With AM05, we obtain for AuLi₄Cl₃ [Pm3̄m, No. 221] a formation energy of -1.31 eV per atom.
Calculations on ScMoN3 [Cmcm] with r²SCAN yield a bulk modulus of 167 GPa.
Experimentally, TiBaO3 (R3m) at ambient pressure has a volume of 12.83 Å³/atom (diffraction). Calculations on rhombohedral TiBaO₃ (under an applied pressure of 8 GPa) with rigid-ion Morse (force field) yield a volume of 12.3 Å³ per atom.
With r²SCAN, we obtain for ScZnSe₂ [R3̄m, No. 166] (with the lattice vectors of MgScSe₂) a mean distance to the nearest neighbour of 2.734 Å and a mean distance from the Zn site to its 6 nearest neighbours of 2.744 Å.
Calculations on Sc3GaInN5 [Imm2] with HSE06 yield a volume of 11.2 Å³ per atom.
With PBEsol+D3(BJ)-ATM, we obtain for Ag₂KRbSe₂ [P4mm, No. 99] a bulk modulus of 37 GPa.
With PBEsol, we obtain for FeSi [Pm3̄m, No. 221] (-2% equibiaxial strain in (110)) (remark: doubtful: the average over energy may be far from the value at the Fermi level itself, and can even change the other way) a density of states within about 0.2 eV of the Fermi level of 0.319 states/eV per atom.
With MS1, we obtain for AlB₃P₂Sb₂ [Cmm2, No. 35] (under an applied pressure of 3 GPa) a volume of 16.6 Å³ per atom.
With PBEsol+DMFT, we obtain for V₃ZrC₄ [Pm3̄m, No. 221] a largest lasting moment of a d shell in the paramagnet of 0.146 μB, a largest instantaneous moment of a d shell of 1.738 μB and a mass enhancement of the quasiparticles of 1.187.
Calculations on TiHfSi [P4/nmm, No. 129] with r²SCAN yield a formation energy of -0.78 eV per atom.
With optB86b-vdW, we obtain for Ru₂TaZr [P4/mmm, No. 123] a volume of 16.4 Å³ per atom.
Calculations on SnHf₂ [I4/mcm, No. 140] with LDA yield a density of states within about 0.2 eV of the Fermi level of 0.400 states/eV per atom.
With PBEsol, we obtain for PbV₅ [Cmmm, No. 65] (remark: without LO-TO splitting) a highest zone-center phonon frequency of 321 cm⁻¹.
Calculations on NbTiO₄ [I4̄m2, No. 119] ([001] axis strained by +2%, remaining dimensions unchanged) with SevenNet-0 (machine-learned potential) yield an energy relative to the unstrained cell of 2.170 meV/atom and a uniaxial stress, positive in tension of 2.772 GPa.
Calculations on AlIn₅P₄As₂ [P3m1, No. 156] with PBEsol yield a volume of 25.4 Å³ per atom.
With MACE-MPA-0 (machine-learned potential), we obtain for Pd₃Pt [P6̄m2, No. 187] a formation energy of 0.01 eV per atom.